First-principles data

Calculations on Mg₆CuAg (space group I4/mmm, No. 139) with BLYP yield a V/N of 21 Å^3/atom.
With HSEsol, we obtain for MnRh2Ga (space group Fm-3m) (-0.75% uniaxial strain along [001]) a V/N of 13 Å^3/atom.
With DFT-HSE06, we obtain for Ti₂ZrNi (space group P4/mmm, No. 123) a V/N of 17 Å^3/atom.
With DFT-HSE06, we obtain for Cd₂TlPN₄ (space group Pmn2₁, No. 31) a V/N of 14 Å^3/atom.
Calculations on SnSi₃ (space group P-4m2, No. 115) (pressurized to 2 GPa) with DFT-r2SCAN yield a V/N of 23 Å^3/atom.
With DFT-PBEsol, we obtain for Au₃Ga₂ (space group P-3m1, No. 164) (remark: doubtful) a V/N of 18 Å^3/atom.
Calculations on Si2Ge3C (space group Imm2) with DFT (LDA) yield a V/N of 17 Å^3/atom.
Experiment gives CuGaO2 (R-3m) a volume of 11.32 Å³/atom (diffraction). With MACE-MPA-0 (machine-learned potential), we obtain for delafossite CuGaO2 (space group R-3m) a V/N of 11 Å^3/atom.
Calculations on Hg₄S₃Te (space group Amm2, No. 38) with Stillinger-Weber (force field) yield a V/N of 27 Å^3/atom.
With TM, we obtain for AuCuIn₂Te₄ (space group I-42m, No. 121) a V/N of 31 Å^3/atom.
With DFT-HSE06, we obtain for Ir₃Zn (space group Pmmm, No. 47) a V/N of 14 Å^3/atom.
Calculations on In₂NAs (space group P-4m2, No. 115) with PET-OMAD-S (machine-learned potential) yield a V/N of 21 Å^3/atom.
Calculations on TaCuAl (space group P-62m, No. 189) with r2SCAN+rVV10 yield a V/N of 15 Å^3/atom.
Calculations on Mg4LaY (space group F-43m) with mBEEF yield a V/N of 27 Å^3/atom.
With SOGGA11, we obtain for AuGaTe₂ (space group I-42d, No. 122) (uniaxial [110] strain of +3.6%) a V/N of 32 Å^3/atom.
Calculations on Cs2H2STe (space group Pm) with PET-MAD-S 1.6 (machine-learned potential) yield a V/N of 35 Å^3/atom.
With DFT-HSE06, we obtain for CsCaAs (space group P4/nmm) a V/N of 37 Å^3/atom.
With optB88-vdW, we obtain for TaIn₃ (space group I4/mmm, No. 139) a V/N of 21 Å^3/atom.
Experiment gives unstrained VRh3 (Pm-3m) a volume of 13.55 Å³/atom (diffraction). With SCAN, we obtain for VRh₃ (space group Pm-3m, No. 221) (uniaxial [001] strain of -1.2%) a V/N of 13 Å^3/atom.
Calculations on NaZnAs (space group P-6m2, No. 187) with PET-MAD-S 1.6 (machine-learned potential) yield a V/N of 22 Å^3/atom.
Calculations on Sc₃Hf₂ZrIr₆ (space group C2/m, No. 12) with HISS yield a V/N of 17 Å^3/atom.
With DFT-PBEsol, we obtain for Li₂AlIrO₄ (space group P2/m, No. 10) a V/N of 9 Å^3/atom.
Calculations on CaZn₃SeTe₃ (space group R3m, No. 160) (pressurized to 4 GPa) with SevenNet-l3i5 (machine-learned potential) yield a V/N of 29 Å^3/atom.
With HISS, we obtain for LuNbN2 (space group P63/mmc) a V/N of 11 Å^3/atom.